First-principles data

tetragonal AgCu5 (P4/mmm, no. 123) was studied in r2SCAN, where its resistivity from phonons at 300 K (in the basal plane) equals 2.197 μΩ cm, its resistivity from phonons at 300 K (along c) equals 2.319 μΩ cm, its electron-phonon coupling constant λ equals 0.151 and its electrons' mean free path at 300 K equals 34.27 nm.
Be3Hg2ZnS6 (P3m1) (-3.6% biaxial strain in the (0001) plane) was studied in r2SCAN, where its strain normal to the (0001) plane equals 1.763 %.
orthorhombic ordered CaPd2Si0.5Ge0.5As (Amm2, no. 38) was studied in BEEF-vdW, where its computed band gap equals 0.00 eV.
Within LDA, tetragonal VGaFe2 (P4/mmm, no. 123) (in the VGaRu2 lattice) is found to have a net magnetic moment of 0.00 μB/atom.
tetragonal AgLiCdSiS4 (I-4, no. 82) was studied in PBEsol, where its volume equals 20.8 Å³/atom.
Within r2SCAN, B-Ta2O5 (under 3 GPa pressure) is found to have a lowest optical phonon at the zone centre (negative if imaginary) of 86.29 cm⁻¹, a mean electronic relative permittivity of 5.172 and a long-wavelength refractive index (mean over directions) of 2.274. As measured, Ta2O5 (phase not stated) at ambient pressure has an electronic permittivity of 4.8 and a refractive index of 2.24 (single crystal, at 514.5 nm).
Within r2SCAN, BeCuAgSnTe4 (I-4) (remark: doubtful: the gap is so narrow that the bands may be inverted) is found to have a hole mass (harmonic mean over directions) of 0.174 m_e.
Within PBEsol, MgBeZn2Te4 (R3m) is found to have a lowest optical phonon at the zone centre (negative if imaginary) of 31.59 cm⁻¹.
cubic HgTe (F-43m, no. 216) (-1.5% [110] uniaxial strain) was studied in Stillinger-Weber (force field), where its volume equals 33.5 Å³/atom. Measurements on unstrained HgTe (F-43m) find a volume of 34.01 Å³/atom (diffraction).
trigonal Cs2PuCl6 (P-3m1, no. 164) (+1.6% (11-20) biaxial strain) was studied in HSE06, where its net magnetic moment equals 0.44 μB/atom.
Within PBEsol, orthorhombic TiRu7 (Fmm2, no. 42) is found to have a lowest optical phonon at the zone centre (negative if imaginary) of 123.1 cm⁻¹, an electron-phonon coupling constant λ of 0.599 and an electrons' mean free path at 300 K of 3.871 nm.
Within PBEsol, tetragonal LaZnGe2Si (I4mm, no. 107) is found to have a computed band gap of 0.00 eV.
Within PBEsol, cubic BaF2 is found to have a volume of 19.3 Å³/atom. Experiment gives it a volume of 19.86 Å³/atom (diffraction).
Within HSE06, tetragonal K2Cd2F4BrCl (I4mm, no. 107) is found to have a computed band gap of 4.58 eV.
tetragonal In2PbF4 (I4/mmm, no. 139) was studied in r2SCAN+rVV10, where its elastic constant C13 equals 21.53 GPa, its elastic constant C33 equals 42.80 GPa, its elastic constant C44 equals 21.52 GPa and its Poisson's ratio (Hill average) equals 0.277.
monoclinic KSnBrI2 (P2_1/m, no. 11) was studied in optB88-vdW, where its volume equals 37.8 Å³/atom.
Within r2SCAN, AgCd2GaTe4 (I-42m) is found to have a hole mass (harmonic mean over directions) of 0.218 m_e.
Within PBEsol, NaLiBe2As2 (P-3m1) is found to have a volume of 16.7 Å³/atom.
Within PET-OMat-S (machine-learned potential), tetragonal CdSn3Se4 (P4/mmm, no. 123) ([100], [001] shear strain component = +4.5%) is found to have an energy relative to the unstrained cell of 2.205 meV/atom and a shear stress of 0.581 GPa.
Within r2SCAN, TaV2 Laves phase (Fd-3m, no. 227) is found to have a volume of 14.9 Å³/atom. When it is measured, the volume is 15.29 Å³/atom (diffraction).
Within PBEsol, orthorhombic ordered AlAs0.4Sb0.6 (Imm2, no. 44) (remark: doubtful) is found to have a static dielectric constant of 12.9.
Within PET-MAD-S 1.6 (machine-learned potential), monoclinic ZnCd2C3N6 (C2/m, no. 12) (+2% (010) biaxial strain) is found to have a volume of 12.5 Å³/atom.
tetragonal KP3 (I4/mcm, no. 140) was studied in HSE06, where its computed smallest direct gap equals 1.409 eV.
Zr6Si2Al (P-62m) was studied in PET-OMAD-S (machine-learned potential), where its lowest optical phonon at the zone centre (negative if imaginary) equals 83.89 cm⁻¹.
Within PET-OMAD-S (machine-learned potential), Sn2GePb5 (Cmm2) is found to have a formation energy of 0.21 eV/atom.
Within r2SCAN, Cs2Li2TiTe4 (C222) is found to have a mean electron effective mass of 1.81 m_e.
Ba3HfZr2O9 (P-3m1) (+1.12% shear strain between [0001] and [11-20]) was studied in evGW0@r2SCAN, where its computed smallest direct gap equals 5.274 eV.
orthorhombic SnGeSiN4 (Imma, no. 74) was studied in PET-OMat-S (machine-learned potential), where its shear modulus (Hill average) equals 160.2 GPa, its Young's modulus (Hill average) equals 383.0 GPa, its Poisson's ratio (Hill average) equals 0.196, its Vickers hardness (empirical estimate) equals 24.19 GPa, its longitudinal speed of sound in a polycrystal equals 8.323 km/s and its transverse speed of sound in a polycrystal equals 5.121 km/s.
Within r2SCAN, monoclinic NaTl2InBr4 (P2/m, no. 10) is found to have a density of 5.216 g/cm³, a mean distance to the nearest neighbour of 3.173 Å, a lattice constant a of 7.978 Å, a lattice constant b of 4.560 Å, a lattice constant c of 8.013 Å and a β of the conventional cell of 108.9 °.
Within BEEF-vdW, hexagonal SrCu2 (P6/mmm, no. 191) is found to have a lowest optical phonon at the zone centre (negative if imaginary) of 113.7 cm⁻¹.
rhombohedral LuInSe2 (R3m, no. 160) was studied in PET-OMAD-S (machine-learned potential), where its lowest optical phonon at the zone centre (negative if imaginary) equals 52.05 cm⁻¹.
Within PET-OMat-S+D3(BJ) (machine-learned potential), CuAu-I ordered In0.5Ga0.5As (+2% [001] uniaxial strain) is found to have a lowest optical phonon at the zone centre (negative if imaginary) of 49.78 cm⁻¹, a mean lattice thermal conductivity at 300 K of 16.54 W/(m K), a lattice thermal conductivity across the c axis at 300 K of 16.71 W/(m K), a lattice thermal conductivity along the c axis at 300 K of 16.21 W/(m K) and a mean lattice thermal conductivity at 300 K with a single isotope of each element of 16.61 W/(m K). Experimentally, unstrained In0.5Ga0.5As (alloy, F-43m) has a thermal conductivity of 0.05 W/(cm K) (polycrystal, lattice part, minimum of the alloy series).